tetragonal SiS2 (I-42d); PET-OMAD-S (machine-learned potential); frequency of the lowest Γ-point optical mode (negative values denote imaginary frequencies): 112.5 1/cm
rock-salt HfN (Fm-3m); DFT (PBE); cell volume per atom: 12 Å³/atom; vs experiment: volume 11.53 Å³/atom (diffraction)
zinc-blende SiGe (F-43m); DFT (PBEsol); cell volume per atom: 21 Å³/atom
O4 Ta1 V1 (#119), ferromagnetic (001) planes stacked antiferromagnetically; r2SCAN meta-GGA; magnetization M: 0.0 Bohr magnetons per atom
FePtNi6 (Fm-3m), -1.5% uniaxial strain along [111]; EAM (force field); E_strain: 2.347 meV per atom; longitudinal stress in uniaxial tension (+) or compression (−): -4.545 GPa
Ba3 Sn2 (#96), -1% strain applied along the [001] axis; DFT (PBEsol); E_strain: 0.636 meV per atom; longitudinal stress in uniaxial tension (+) or compression (−): -0.506 GPa
Ge1 O8 Si1 Ti2 (#44), biaxial ε∥ = -3%, (001) plane; PET-OMat-S (machine-learned potential); E_strain: 19.64 meV per atom; average in-plane stress (tensile positive): -11.27 GPa
N8 W3 (#65), biaxial ε∥ = +1%, (100) plane; DFT (PBE); cell volume per atom: 12 Å³/atom
Cu2 Ga1 O4 Sc1 (#164); PBE+U; electron effective mass m*: 0.44 m₀
fcc Ti, biaxially strained by +3% in the (110) plane, cell otherwise fixed; EAM (force field); E_strain: 24.75 meV per atom; average in-plane stress (tensile positive): 7.044 GPa
Se4 Sn1 Ti1, 2D sheet; DFT (PBEsol); mean nearest-neighbour (NN) spacing: 2.583 Å; thickness between the outermost atoms: 3.147 Å; unit-cell parameter a: 3.579 Å; length of lattice vector b: 6.539 Å; ⟨d⟩ from the Ti site to its 6 NNs: 2.562 Å
Mg1 Mn3 O12 V4 (#204); DFT (PBE); N(E) within ~0.4 eV of EF: 0.438 states/eV per atom; spin polarization near the Fermi level: 71.62 %; maximum site-projected spin moment: 3.947 μB
Mg4AsI5 (P-62m); vdW-DF-cx; directionally averaged hole effective mass (harmonic mean): 0.905 m₀
huntite-type LaFe3B4O12; DFT (PBEsol) (remark: not the ground state; doubtful); electron effective mass m*: 7.02 m₀
MgGeN2 (P3m1); PET-MAD-S 1.6 (machine-learned potential); elastic modulus C44: 66.20 GPa
O6 Pb1 Sn1 Sr1 Ti1 (#129); DFT (PBE) (remark: doubtful); electron effective mass m*: 0.72 m₀
AgC12 (P6/mmm); rev-vdW-DF2; cell volume per atom: 12 Å³/atom
Mg2 O6 Si1 Sn1 (#146); MACE-MPA-0 (machine-learned potential); shear modulus (VRH average): 84.71 GPa; polycrystalline Young's modulus (Hill): 214.9 GPa; elastic modulus C11: 322.9 GPa; elastic modulus C12: 125.0 GPa; elastic modulus C13: 66.61 GPa; elastic modulus C33: 253.7 GPa
Tl2MnCoBr6 (P-3m1), +0.75% biaxial strain in the (0001) plane; DFT (PBEsol); N(E) within ~0.2 eV of EF: 0.741 states/eV per atom; spin polarization near the Fermi level: -67.47 %; maximum site-projected spin moment: 4.316 μB
Sb1 Sn3 (#47); DFT-LDA (remark: doubtful); mean carrier speed at the Fermi energy: 9.411 10⁵ m/s
ordered Mg0.8Zn0.2O (#166); DFT (PBEsol); unit-cell parameter a: 2.988 Å; unit-cell parameter c: 36.52 Å; ρ: 4.279 g/cm3; mean nearest-neighbour (NN) spacing: 2.106 Å; shortest O–neighbor distance in the first coordination shell: 2.093 Å; maximum first-shell bond length around oxygen: 2.136 Å
rhombohedral LaGaO3 (#167), R-3c symmetry prior to optimization; revPBE (remark: doubtful: it includes the strain energy of another functional's geometry); E_form: -2.5 eV atom⁻¹
Pt2 Si2 Th1 (#139); PET-MAD-S 1.6 (machine-learned potential); frequency of the lowest Γ-point optical mode (negative values denote imaginary frequencies): 39.07 1/cm
La3 N3 O4 Si2 (#71); PBE0; computed bandgap: 2.9 eV